Calculated properties

crystal; symmetry; case; functional; remark; result; expt.
tantalum niobium carbide TaNb2C2; C2/m, No. 12; -; DFT (PBEsol); -; average volume per atom 12.6 Å³/atom; -
rhombohedral KNbO3; R3m, No. 160; -; DFT (PBEsol); -; average volume per atom 12.8 Å³/atom; KNbO3 (P4mm): volume 12.98 Å³/atom (diffraction)
barium iridium zinc oxide Ba2IrZnO6; Fm-3m, No. 225; -; DFT (r2SCAN); not the ground state; average volume per atom 13.3 Å³/atom; -
CsBrF6; R-3m; +1.5% biaxial strain in the (11-20) plane; AM05; -; calculated direct band gap 4.146 eV; -
yttrium zirconium nitride YZr2N3; P-3m1, No. 164; -; vdW-DF3-opt2; -; average volume per atom 12.7 Å³/atom; -
zirconium titanium carbide ZrTi3C4; Cmmm, No. 65; -; BLYP; -; average DOS within approximately ±0.2 eV of the Fermi level 0.154 states/eV per atom; -
tin bismuth selenide SnBiSe3; R-3, No. 148; -; PET-OMat-S+D3(BJ) (machine-learned potential); -; lowest zone-center optical phonon frequency (negative if imaginary) 28.08 1/cm; -
Na2TiTeO6; R-3; -; MACE-MPA-0 (machine-learned potential); -; lowest zone-center optical phonon frequency (negative if imaginary) 47.68 1/cm; -
Ag2CdSnS2Se2; Fmm2; -; DFT (r2SCAN); -; reciprocal of the direction-averaged inverse hole effective mass 0.188 m_e; -
zirconium zinc silicide ZrZn2Si; P4/mmm, No. 123; fixed TiZn2Si cell; hybrid DFT (HSE06); -; calculated bandgap energy 0.00 eV; -
intermetallic Mg3CuAg2; P4/mmm, No. 123; fixed Mg3AuAg2 cell; DFT (PBEsol); -; "average DOS within approximately ±0.2 eV of the Fermi level 0.303 states/eV per atom; Drude plasma energy ħω_p averaged over directions 8.008 eV; intraband plasma frequency ωp (E ∥ ab) 8.134 eV; c-axis Drude plasma frequency 7.749 eV; ρ0λ averaged over transport directions 9.520 10⁻¹⁶ Ω m²; product of resistivity and electron mean free path in the ab plane 9.187 10⁻¹⁶ Ω m²"; -
magnesium zinc oxide MgZn3O4; Cmmm, No. 65; under uniaxial strain of -2.4% in the [100] direction, other dimensions fixed; DFT (r2SCAN); -; calculated direct band gap 2.151 eV; MgZn3O4 (alloy, P63mc): band gap 3.83 eV (film, optical absorption)